1. LiSc4Sn4 in P21/c: DFT (PBE) ΔH_f -0.58 eV atom⁻¹
2. LiFe(SO4)2 in P21/c: r2SCAN meta-GGA ΔH_f -1.65 eV atom⁻¹
3. MgBeC in P4/nmm: r2SCAN+rVV10 volume per atom 9.0 A^3/atom
4. MnCrO3 in Cc: r2SCAN+rVV10 ΔH_f -2.28 eV atom⁻¹
5. RbMgI3 in Pm-3m: r2SCAN meta-GGA ΔH_f -1.37 eV atom⁻¹
6. ikaite (CaCO3·6H2O): r2SCAN+rVV10 volume per atom 7.8 A^3/atom [experimental value: volume 8.26 Å³/atom (diffraction)]
7. NaTl3Te4 in I422, element: Na: PBEsol, harmonic PBEsol frequency of the lowest zone-center optical mode (imaginary given as negative) 25 cm-1, GGA-PBEsol frequency of the top Gamma-point phonon excluding the LO shift 149 cm-1, lowest cell-doubling zone-boundary phonon frequency from PBEsol (imaginary frequencies given as negative) 21 cm-1, most negative phonon frequency (PBEsol, 0 if no imaginary modes) 0 cm-1, maximum phonon frequency (PBEsol) 149 cm-1, PBEsol mean phonon frequency ⟨ω⟩ 73 cm-1
8. K2NiPdF6 in Fm-3m: r2SCAN meta-GGA net magnetization 0.00 μB/atom
9. Bi2CuO2Br3 in Imm2: r2SCANh ΔH_f -0.97 eV atom⁻¹
10. Rb2HgF4 in I4/mmm: HSEsol volume per atom 20.1 A^3/atom
11. HfCl2 in Pnma: DFT (PBE) net magnetization 0.00 μB/atom
12. orthorhombic GdTiO3: DFT (PBE) net magnetization 1.20 μB/atom [experimental value: saturation moment per atom 1.216 μB (single crystal, 5 K, vibrating-sample magnetometry at 9 T)]
13. BiGa(BO3)2 in R-3: r2SCAN meta-GGA modulus of rigidity (G) 71.7 GPa, elastic modulus 188 GPa
14. Cs4PdPb4 in P42/n: r2SCAN meta-GGA volume per atom 45.7 A^3/atom
15. TlMnCrO4 in P1: r2SCAN+rVV10 modulus of rigidity (G) 29 GPa, elastic modulus 73 GPa
16. Sr3Hg2Tl in P4/mmm: r2SCAN meta-GGA density 7.51 g/cm3, energy relative to the most stable decomposition products -3 meV/atom, cohesive energy 1.96 eV atom⁻¹, total density of states (TDOS) at E_F 0.49 per eV per atom
17. KTiSe2 in R-3m, double counting: fixed, kelvin: 600: PBEsol+DMFT at 600 K with a fixed double counting, paramagnetic paramagnetic DMFT band gap 0.0 eV, effective mass enhancement from dynamical mean-field theory 1.9, Sommerfeld constant per formula unit calculated within DMFT 23.8 mJ/(mol K²), DMFT long-time local moment along one axis in the paramagnetic state, maximum over sites 0.7 μ_B, maximum DMFT instantaneous local moment √⟨m_z²⟩ 1.58 μ_B
18. KYBe4N4 in P4/nbm: r2SCAN+rVV10 modulus of rigidity (G) 61 GPa, elastic modulus 150 GPa
19. monoclinic Cu2GeS3: r2SCANh ΔH_f -0.45 eV atom⁻¹ [experimental value: formation enthalpy -213.7 kJ/mol (298 K, EMF)]
20. ZrMnGe in P-62m: r2SCAN meta-GGA ΔH_f -0.71 eV atom⁻¹
21. CsCu2F6 in I41/amd: DFT (PBE) density 4.42 g/cm3, energy relative to the most stable decomposition products -40 meV/atom, cohesive energy 3.48 eV atom⁻¹, total density of states (TDOS) at E_F 0.37 per eV per atom
22. LiBaSeF in P4/nmm: r2SCAN+rVV10 density 4.74 g/cm3, energy relative to the most stable decomposition products 37 meV/atom, cohesive energy 4.62 eV atom⁻¹
23. TlLuSe2 in R-3m: vdW-DF-cx ΔH_f -1.33 eV atom⁻¹
24. NbVF6 in R-3: r2SCAN+U ΔH_f -3.07 eV atom⁻¹
25. Cs2Pt in Pnma: HSE06 hybrid DFT calculated energy band gap 2.47 eV
26. Zn2Pt3O8 in C2/m, without spin polarization: r2SCAN meta-GGA density 9.32 g/cm3, cohesive energy 4.20 eV atom⁻¹
27. RaBa2(O2)3 in I4/mmm: r2SCAN meta-GGA (remark: the crystal is unstable) O2 release energy 1.43 eV per molecule
28. EuMgZn in Pnma: DFT (PBE) ΔH_f -0.22 eV atom⁻¹
29. BeB7 in Ima2: diffusion Monte Carlo on cohesion (with LDA's fixed nodes) DMC atomization energy per atom 5.74 eV atom⁻¹
30. Cs3CuPb2Ge2 in Pmmn: r2SCAN+rVV10 density 5.61 g/cm3, energy relative to the most stable decomposition products 54 meV/atom, cohesive energy 2.84 eV atom⁻¹
31. TmWIr6 in Fm-3m: r2SCAN meta-GGA ΔH_f -0.51 eV atom⁻¹
32. KCaGa2Sn2 in P63/mmc: r2SCAN meta-GGA net magnetization 0.00 μB/atom